Formula & Space group & System & Method & Remark & Result & experimental value \\
\hline
Ba2 O6 Ru1 Sn1 & No. 123 & - & PBE & - & density 6.964 g/cm³; average nearest-neighbor distance 2.217 Å; lattice parameter along the a axis 5.859 Å; lattice parameter c 4.102 Å; avg. NN distance at the Ru site (6 neighbors) 2.042 Å & - \\
ZrCoNiSi$_2$ & I-4m2 & - & PET-OMat-S (machine-learned potential) & - & ΔE$_f$ -0.8 eV atom⁻¹ & - \\
Sr$_3$Mo$_2$CoO$_9$ & Cmcm & - & PBE+U & - & maximum site-projected spin moment 2.700 μ_B & - \\
gallium sesquioxide (Ga$_2$O$_3$) & R-3 & - & HSEsol & - & calculated direct band gap 4.673 eV & Ga2O3 (β, C2/m): smallest direct gap = 4.9 eV (ARPES) \\
anatase titanium(IV) oxide & - & +1% uniaxial strain along [001] & PET-OMAD-S (machine-learned potential) & - & mean atomic volume 11 Å^3/atom & unstrained TiO2 (I41/amd): volume = 11.36 Å³/atom (diffraction) \\
CdMnTe$_2$ & Pmmm & +1.2% shear strain between [010] and [100] & revTPSS & - & maximum site-projected spin moment 4.151 μ_B & - \\
Pt6GeSb & I4mm & - & WC & - & DOS near E$_F$ (about ±0.2 eV) 0.679 states/eV per atom & - \\
GaBAsP & R3m & +1.5% uniaxial strain along [1-100] & LDA & - & mean atomic volume 17 Å^3/atom & - \\
SnO & Pmn21 & +1% biaxial strain in the (010) plane, other dimensions held & PBE+D3(BJ) & - & ε$_s$ 14 & unstrained SnO (tP4, P4/nmm): static permittivity = 9.72 \\
ordered Si$_{0.5}$Sn$_{0.5}$ & C2/c & +1% biaxial strain in the (001) plane, other dimensions held & MACE-MPA-0 (machine-learned potential) & - & lowest zone-center optical phonon frequency (negative if imaginary) 60.96 1/cm & - \\
GeTa2C2Sn & P3m1 & - & PET-MAD-S 1.6 (machine-learned potential) & - & mean atomic volume 17 Å^3/atom & - \\
TlGaPAs & I-4m2 & - & PBEsol & - & energy per atom referenced to the Pmm2 atomic arrangement 1.016 meV per atom & - \\
Mg$_2$CdZnO$_4$ & Cm & - & r²SCAN & - & CBM effective mass 0.27 m₀ & - \\
Ce$_2$HfO$_6$ & P-3m1 & - & PBEsol & doubtful & average nearest-neighbor distance 2.238 Å & - \\
Sc2InGaN4 & Pmmm & - & PET-OMat-S (machine-learned potential) & - & ΔE$_f$ -0.9 eV atom⁻¹ & - \\
Mg2ZrSnS6 & R3 & - & PBE & - & mean atomic volume 22 Å^3/atom & - \\
calcium ruthenium trioxide (CaRuO$_3$) & I4/mcm & - & HSE06 & - & net magnetization 0.4 μB per atom & - \\
CSi$_7$ & P-4m2 & - & PET-OMat-S (machine-learned potential) & - & modulus of rigidity (Hill average) 65.16 GPa; E$_{Hill}$ 160.9 GPa; elastic stiffness constant C$_{11}$ 187.3 GPa; elastic stiffness constant C$_{12}$ 45.49 GPa; elastic stiffness constant C$_{13}$ 67.08 GPa; elastic stiffness constant C$_{33}$ 175.5 GPa & - \\
ordered AlAs$_{0.5}$Sb$_{0.5}$ & R3m & - & PET-MAD-S 1.6 (machine-learned potential) & - & modulus of rigidity (Hill average) 31.90 GPa; E$_{Hill}$ 80.77 GPa; elastic stiffness constant C$_{11}$ 103.2 GPa; elastic stiffness constant C$_{12}$ 35.40 GPa; elastic stiffness constant C$_{13}$ 30.75 GPa; elastic stiffness constant C$_{33}$ 118.0 GPa & - \\
Ba$_2$LaTaO$_6$ & Pmm2 & at 4 GPa & PBEsol & - & largest La–ligand distance in the first coordination shell 2.391 Å; relative change in volume ΔV/V$_0$ -6.271 % & - \\
Sr2HfTiO6 & Amm2 & +1.5% biaxial strain in the (001) plane, other dimensions held & PBE & doubtful & hole conductivity effective mass (directional harmonic mean) 1.396 m₀ & - \\
cubic perovskite PbSnO3 & Pm-3m & - & GW (G0W0@PBE) & - & calculated direct band gap 3.774 eV & PbSnO3 (Fd-3m): band gap = 2.8 eV (powder, UV-vis diffuse reflectance) \\
titanium(III) nitride (TiN) & - & +0.75% biaxial strain in the (001) plane & PBE & - & calculated band-gap energy 0.0 eV & unstrained TiN (rock-salt (B1), Fm-3m): band gap = 0 eV (a metal, no gap) \\
Ba$_2$MnV$_2$O$_9$ & P2$_1$ & - & PBE+U & - & mean atomic volume 16 Å^3/atom & - \\
ZrSnS$_4$ & I-4 & - & PBEsol & - & CBM effective mass 0.67 m₀ & - \\
ThO2 & Fm-3m & - & r²SCAN & - & lattice parameter along the a axis 5.602 Å; density 9.977 g/cm³; average nearest-neighbor distance 2.426 Å; distance from thorium to the closest atom in its first coordination shell 2.426 Å; largest Th–ligand distance in the first coordination shell 2.426 Å & a = 5.601 Å (cubic), density = 9.86 g/cm³ (thorianite, cubic) \\
FePdNi$_2$ & R3m & -3% uniaxial strain along [0001], other dimensions held & PBEsol & - & calculated band-gap energy 0.0 eV & - \\
delafossite silver aluminium oxide & R-3m & - & MACE-MPA-0 (machine-learned potential) & - & mean atomic volume 12 Å^3/atom & AgAlO2 (P63/mmc): volume = 11.09 Å³/atom (diffraction) \\
Mn$_2$Co$_3$Ni$_3$ & P-4m2 & - & PBE & doubtful: it includes the strain energy of another functional's geometry & ΔE$_f$ 0.0 eV atom⁻¹ & - \\
PdCu$_5$ & C2/m & - & PBE & - & DOS near E$_F$ (about ±0.2 eV) 0.307 states/eV per atom & - \\
Sn$_5$Ge$_6$Si$_3$ & R3m & -1.5% biaxial strain in the (0001) plane & PBEsol & - & lattice parameter along the a axis 4.138 Å; lattice parameter c 72.46 Å; density 5.162 g/cm³; average nearest-neighbor distance 2.498 Å; distance from tin to the closest atom in its first coordination shell 2.556 Å; largest Sn–ligand distance in the first coordination shell 2.821 Å & - \\
Sr$_3$Mn$_2$O$_8$ & R-3m & on the lattice of Ba3Mn2O8 & SCAN & - & net magnetization 0.3 μB per atom & - \\